Computed values

- Ga5N4P in I-4m2, no. 119, +0.5% biaxial strain in the (001) plane: DFT-PBEsol average volume per atom 12.9 Å³ per atom
- Tl4CdHgSi2Te8 in P-42m: SCAN average volume per atom 32.1 Å³ per atom
- Co3Sc2Si in P6_3/mmc, no. 194: DFT (r2SCAN) average volume per atom 13.3 Å³ per atom; vs measured: volume = 13.96 Å³/atom (diffraction)
- CSc2 in P-3m1, no. 164, at 16 GPa: LAK average volume per atom 15.9 Å³ per atom
- FePt4Zn in P4/mmm: DFT (r2SCAN) average volume per atom 14.5 Å³ per atom
- RuZn7 in Fm-3m, no. 225: DFT (r2SCAN) average volume per atom 13.8 Å³ per atom
- Bi2CsMg2Rb in P4mm, no. 99: DFT-PBEsol average volume per atom 36.4 Å³ per atom
- CoGeMg in P4/nmm, no. 129: MACE-MPA-0 (machine-learned potential) average volume per atom 15.7 Å³ per atom
- TaCo3 in I4/mmm: HSEsol (remark: doubtful: a missing or small moment may come from starting with too little spin, or none) average volume per atom 11.3 Å³ per atom; vs measured: TaCo3 (Pm-3m): volume = 12.36 Å³/atom (diffraction)
- AuCsHgS2 in Cmme, no. 67: DFT-PBEsol average volume per atom 28.2 Å³ per atom
- MnPd9Ta2 in I4/mmm, no. 139, +1.2% uniaxial strain along [100]: DFT (r2SCAN) (remark: not the ground state) average volume per atom 15.2 Å³ per atom
- Ag4Ca5Pd in P4/mmm, no. 123, -0.5% uniaxial strain along [100]: DFT-PBEsol average volume per atom 23.4 Å³ per atom
- Co3Fe3Pt2 in R-3m, no. 166: DFT-PBEsol average volume per atom 12.3 Å³ per atom
- BCu2InSe4 in Aem2, no. 39: PET-OMat-S (machine-learned potential) average volume per atom 21.2 Å³ per atom
- BaPtSi3 in I4mm, no. 107, -1.5% biaxial strain in the (001) plane: DFT (r2SCAN) average volume per atom 19.3 Å³ per atom
- Sc3Ru2Ga in P4/mmm, +2% biaxial strain in the (001) plane: DFT (r2SCAN) average volume per atom 17.5 Å³ per atom